ordered Si<sub>0.5</sub>Ge<sub>0.5</sub> (Pm, #6), uniaxial [010] strain of -1.6% | PW91 | calculated minimum direct band gap 0.318 eV
In2AlP2Sb (Imm2), -0.75% biaxial strain in the (100) plane | r2SCAN+SOC | calculated minimum direct band gap 0.793 eV
WSe<sub>2</sub> (P6<sub>3</sub>/mmc, #194), fixed WS<sub>2</sub> cell | r2SCAN | calculated minimum direct band gap 1.583 eV [experimental value: WSe2 (P63/mmc): smallest direct gap 1.69 eV (as the energy of the A exciton, extrapolated to 0 K, by reflectance contrast spectroscopy, on a flake 20 nm thick)]
beta-MgCl<sub>2</sub> | HSE06@PBE | calculated minimum direct band gap 6.938 eV [experimental value: MgCl2 (R-3m): band gap 9.2 eV]
ordered BaZr<sub>0.5</sub>Ti<sub>0.5</sub>O<sub>3</sub> (Imm2, #44), fixed Pb<sub>2</sub>ZrTiO<sub>6</sub> cell | HSEsol | calculated minimum direct band gap 3.697 eV
Cd<sub>3</sub>SSe<sub>2</sub> (Cm, #8), uniaxial [001] strain of -1.5%, laterally clamped | SCAN | calculated minimum direct band gap 1.124 eV
TlBiTe<sub>2</sub> (R-3m, #166) | GLLB-SC | calculated minimum direct band gap 0.974 eV
MgH2MoO5 (P-1), +1% uniaxial strain along [001] | PBE | calculated minimum direct band gap 4.108 eV
ordered Sn<sub>0.5</sub>Si<sub>0.5</sub>O<sub>2</sub> (Cmmm, #65), biaxially strained by +0.5% in the (010) plane | r2SCAN+rVV10 | calculated minimum direct band gap 2.893 eV
BaSrTi2O6 (P4/mmm), +6.75% shear strain between [110] and [001] | LDA | calculated minimum direct band gap 1.603 eV [experimental value: BaSrTi2O6 (alloy, Pm-3m): smallest direct gap 3.96 eV (film, optical transmittance)]
TlBiS2 (R-3m) | PBE0@PBE | calculated minimum direct band gap 1.408 eV [experimental value: band gap 0.4 eV]
Y<sub>2</sub>Hf<sub>2</sub>O<sub>7</sub> pyrochlore | GLLB-SC | calculated minimum direct band gap 6.061 eV
Mg3ZnO4 (Pmmm) | HSE06@PBE | calculated minimum direct band gap 5.419 eV
Ti<sub>3</sub>SiO<sub>8</sub> (P2/m, #10), biaxially strained by -3.6% in the (001) plane | PBEsol | calculated minimum direct band gap 1.718 eV
MgO (Pm-3n), -3% biaxial strain in the (001) plane, other dimensions held | LAK | calculated minimum direct band gap 3.221 eV [experimental value: unstrained MgO (rocksalt, Fm-3m): band gap 7.5 eV (direct)]
ordered W<sub>0.5</sub>Mo<sub>0.5</sub>Se<sub>2</sub> (Pmma, #51), +1% (001) biaxial strain, out-of-plane dimension fixed | HSE06@PBE | calculated minimum direct band gap 1.566 eV [experimental value: unstrained W0.5Mo0.5Se2 (alloy, P63/mmc): smallest direct gap 1.6 eV (80 K, reflectance)]
Sn<sub>2</sub>CSi<sub>5</sub> (Cmm2, #35), external pressure of 4 GPa | PBE0 (remark: doubtful: the k-points may have missed a band edge, or a crossing of bands) | calculated minimum direct band gap 0.434 eV
Tl2MoO6 (P-31m) | PBEsol | calculated minimum direct band gap 1.169 eV
LiNb<sub>2</sub>AgO<sub>6</sub> (R32, #155), uniaxial [0001] strain of -1% | vdW-DF-cx | calculated minimum direct band gap 1.391 eV
AlBN<sub>2</sub> (Amm2, #38), external pressure of 3 GPa | GLLB-SC | calculated minimum direct band gap 5.368 eV
α-SnSe, +2.4% (100) biaxial strain, out-of-plane dimension fixed | rev-vdW-DF2 | calculated minimum direct band gap 0.914 eV [experimental value: unstrained SnSe (orthorhombic, Pnma): smallest direct gap 1.2 eV (300 K)]
rutile GeO2 (P42/mnm), started as Pnnm | r2SCAN+D3(BJ) | calculated minimum direct band gap 1.968 eV [experimental value: band gap 4.6 eV (rutile, single crystal, spectroscopic ellipsometry)]
In<sub>2</sub>ScAlAs<sub>4</sub> (P3m1, #156) | PBE | calculated minimum direct band gap 0.588 eV
MgGeSn<sub>2</sub>N<sub>4</sub> (C2, #5), shear strain of +4.5% between the [001] and [010] directions | HSE06@PBE | calculated minimum direct band gap 1.524 eV
cubic LaGaO<sub>3</sub> | GW (G0W0@PBE) | calculated minimum direct band gap 4.499 eV [experimental value: LaGaO3 (Pnma): band gap 4.4 eV]
MgS (P6<sub>3</sub>mc, #186), biaxially strained by -0.75% in the (11-20) plane | HSE06 | calculated minimum direct band gap 4.560 eV
CdHgPb<sub>3</sub>Se<sub>5</sub> (Imm2, #44) | r2SCAN | calculated minimum direct band gap 1.177 eV
In<sub>5</sub>NAs<sub>4</sub> (Cm, #8) | PBE+SOC (remark: doubtful: the gap is so narrow that the bands may be crossed or inverted) | calculated minimum direct band gap 0.084 eV
K4Na4SiGe3As8 (C2), -2.4% biaxial strain in the (001) plane | PBE0@PBE | calculated minimum direct band gap 2.132 eV
ordered Ga<sub>0.75</sub>Al<sub>0.25</sub>As (Cm, #8), biaxially strained by -3% in the (010) plane | PBE+D3(BJ) | calculated minimum direct band gap 0.550 eV [experimental value: Ga0.75Al0.25As (alloy, F-43m): band gap 1.81 eV (film, 300 K, direct, reflectivity)]
WN<sub>2</sub> (Fd-3m, #227), uniaxial [001] strain of +4.5%, laterally clamped | GW (G0W0@PBE) | calculated minimum direct band gap 0.659 eV
CsInCl<sub>2</sub> (Cmcm, #63), shear strain of +4.5% between the [100] and [001] directions | PBE | calculated minimum direct band gap 1.948 eV